* BaLa2PdO5 (P4/mbm), Fe substituting for Pd, 1 in 4: PBEsol energy of substitution -0.2 eV
* trigonal CoNiCu2 intermetallic (P3m1), Ga_Ni center (next to 3 Co, 3 Cu and 6 Ni), 12.5% Ga substitution: r2SCAN+rVV10 DOS near EF (about ±0.4 eV) 0.601 states/eV per atom, spin polarization near the Fermi level -39.01 %, total magnetization of the cell 16.27 Bohr magnetons, largest on-site spin moment 1.921 Bohr magnetons
* monoclinic In2MgS2Te2 (C2): PET-OMat-S (machine-learned potential) volume 32 Å^3/atom
* tetragonal Ni2Cu intermetallic (I41/amd), (001) surface, film 20.9 angstroms in thickness: HSE06 (remark: doubtful: it includes the strain energy of another functional's geometry) surface energy -0.4 J/m2
* monoclinic Ga2NP (010) surface (Cm), film 5.3 angstroms in thickness: PBEsol computed minimum direct energy gap 1.006 eV
* tetragonal ordered Ga0.5Al0.5Bi (110) surface (I-42d), film 4.5 angstroms in thickness: MS-B86bl (remark: doubtful: it includes the strain energy of another functional's geometry) surface energy 0.3 J/m2
* orthorhombic ordered Cd0.5Zn0.5S (010) surface (Pna21), film 11.9 angstroms in thickness: WC (remark: doubtful: it includes the strain energy of another functional's geometry) surface energy 0.5 J/m2
* trigonal GeGaSbSe (P3m1), freestanding sheet, number of layers: 1: rVV10 E_f -0.1 eV atom⁻¹
* orthorhombic palladium indium antimonide (Pd3In2Sb) (Cmcm): PBEsol DOS near EF (about ±0.4 eV) 0.431 states/eV per atom
* Ru3PdAl4 (Pmmm), neutral Ru-on-Al antisite (next to 6 Al and 8 Ru), 32-atom cell, from the pure elements: PET-MAD-S 1.6 (machine-learned potential) ΔEf 3.0 eV
* tetradymite Bi2Te2S, Sb_Bi center, on 1 of 14 sublattice sites: rev-vdW-DF2 computed widest DOS gap near the Fermi level EF 0.289 eV, computed electronic gap between occupied and empty levels 0.289 eV; vs measured: undoped Bi2Te2S (R-3m): band gap 0.22 eV (polycrystal, from the Seebeck coefficient against temperature)
* monoclinic barium titanium aluminum oxide (BaTi2AlO6) (Cm): HSE06 computed widest DOS gap near the Fermi level EF 1.899 eV, computed electronic gap between occupied and empty levels 1.718 eV, largest on-site spin moment 0.750 Bohr magnetons
* V4Rh5, (100) film, about 8 Å thick ({110} on the underlying cubic axes), with Ir for the outermost Rh: r2SCAN work function 4.6 eV
* monoclinic Sc4BBr3Cl2 (010) surface (C2/m), film 3.6 angstroms in thickness: r2SCAN surface energy 0.7 J/m2
* monoclinic hafnium vanadium telluride (Hf2VTe6) (C2/m), freestanding sheet, number of layers: 1: PBEsol+DMFT highest long-lived on-site d-electron moment in the paramagnetic (PM) phase 1.894 Bohr magnetons, maximum equal-time d-shell moment 2.447 Bohr magnetons, quasiparticle mass enhancement 2.806
* tetragonal Mo3Pt2Cu3 intermetallic (P-4m2), Ir_Pt center (next to 8 Cu and 4 Mo), on 1 of 8 sublattice sites: r2SCAN lattice parameter a 3.878 Å, unit-cell parameter c 7.471 Å, average bond length at the dopant site (12 nearest neighbors) 2.691 Å, ΔV/V (per-atom volumes) -0.260 %
* Pb3Sn3S2Se4 (P-3m1), (10-10) surface, 7.3 Å film: vdW-DF3-opt1 IP 5.1 eV
* hexagonal Mg5Bi intermetallic (P-62m), (10-10) surface, film 14.4 angstroms in thickness: r2SCAN work function 3.5 eV
* SbAs3N4O4 (P1): MACE-MPA-0 (machine-learned potential) aggregate shear-wave velocity VS 2.073 km s⁻¹, Debye temperature from elastic constants 263.5 K
* orthorhombic titanium niobium silicide (TiNb3Si2) (Fmm2): PET-OMat-S (machine-learned potential) aggregate shear-wave velocity VS 3.710 km s⁻¹, Debye temperature from elastic constants 485.0 K
* tetragonal Hf2CrIn intermetallic (P4/mmm), O_i^× center, simulation box of 32 atoms: HSEsol DOS near EF (about ±0.4 eV) 0.412 states/eV per atom
* triclinic cadmium aluminum chloride (CdAlCl4) (P-1): rev-vdW-DF2 volume 27 Å^3/atom
* RbNbS3 (Cm), Bi substituting for S (site 3 of 4), 1 in 18: PBEsol (remark: doubtful: the result may have an error that comes from the set-up or the analysis) average bond length at the dopant site (2 nearest neighbors) 2.822 Å
* rhombohedral BaMg2Au intermetallic (R3m), Pd_Au center, on 1 of 8 sublattice sites: PBEsol DOS near EF (about ±0.4 eV) 0.688 states/eV per atom
* monoclinic TaHfSe2Te2 (P2/m), Bi_Hf center, on 1 of 4 sublattice sites: r2SCAN DOS near EF (about ±0.4 eV) 0.383 states/eV per atom
* orthorhombic ZnGeN2 (010) surface (Pna21), film 9.6 angstroms in thickness: vdW-DF-cx IP 5.9 eV
* FeCo2Pd2 (P-1): PBEsol volume 12 Å^3/atom
* rhombohedral ordered In0.8Ga0.2As (R3m): PET-OMAD-S (machine-learned potential) E_f -0.2 eV atom⁻¹
* monoclinic SnGeO3 (P21/c), freestanding sheet, 2-layer slab: vdW-DF3-opt2 harmonic mean of the directional hole effective masses 1.120 m0
* Y4Zn3Ga (R-3m), neutral Y vacancy (next to 1 Ga and 7 Zn), 32-atom cell, from the pure elements: r2SCAN+rVV10 (remark: doubtful: it includes the strain energy of another functional's geometry) ΔEf 2.6 eV
* Lu2ZrO5 (Cmcm), (001) surface, 5.4 Å film: SevenNet-l3i5 (machine-learned potential) surface energy 1.3 J/m2
* C54 TiSi2 (Fddd), K substituting for Ti, 6.25% K: PBEsol DOS near EF (about ±0.4 eV) 0.399 states/eV per atom